First-principles data

Ba₂TiSnO₆ in Fm-3m, no. 225, Pb substitutional on Ba, on 1 of 8 sublattice sites by HSE06 -> calculated maximum gap around the Fermi energy 4.609 eV, calculated E_LUMO − E_HOMO 4.609 eV
CaInF6 in Fm-3m by PET-MAD-S 1.6 (machine-learned potential) -> average volume per atom 20 Å³/atom
Hf₂NiCu₃Ga₂ (11-20) surface in P3m1, no. 156, film thickness 8.2 Å by PBEsol -> surface energy 2.1 J/m²
Fe₃Co₄Pt₂Ni in P4mm, no. 99, neutral Co vacancy defect (site 4 of 4), 40-atom supercell by r2SCAN -> mean density of states in a window of roughly ±0.4 eV centred on E_F 0.535 states/eV per atom, spin polarization around the Fermi energy -52.86 %, total magnetization of the cell 70.17 μ_B, largest atomic spin magnetic moment 3.125 μ_B
YSc₄Al₃N₈ in R3m, no. 160, As substitutional on N (site 7 of 8), 3.12% As doping by HSE06 -> calculated maximum gap around the Fermi energy 0.874 eV, calculated E_LUMO − E_HOMO 0.874 eV
Zr₂VSe₆ in R-3, no. 148, 2D form, number of layers: 2 by HSE06+D3(BJ) (remark: doubtful) -> calculated band-gap energy 0.2 eV
Rh3GeBi2 in Cmc21, (100) surface, 11.6 Å film by optB88-vdW (remark: doubtful: it includes the strain energy of another functional's geometry) -> surface energy 0.8 J/m²
B19 VPt (001) surface, film thickness 19.0 Å by r²SCAN+SOC (remark: doubtful: it includes the strain energy of another functional's geometry) -> surface energy 2.1 J/m²
Ir3CuAl3 in Cm by HSE06 -> calculated band-gap energy 0.0 eV
TaMnIrRh in I-4m2, no. 119, neutral Rh on the Ir site, 32-atom simulation cell, with respect to the elemental phases by GAM (remark: doubtful: it includes the strain energy of another functional's geometry) -> formation energy E_f 0.1 eV
Mg₂Ga in P-62m, no. 189 by PET-OMat-S (machine-learned potential) -> average volume per atom 21 Å³/atom [measured: Mg2Ga (P-62c): volume = 20.15 Å³/atom (diffraction)]
TaCl₃Br in Immm, no. 71, Se substitutional on Br, on 1 of 8 sublattice sites by rVV10 -> total magnetization of the cell 1 μ_B, largest atomic spin magnetic moment 0.272 μ_B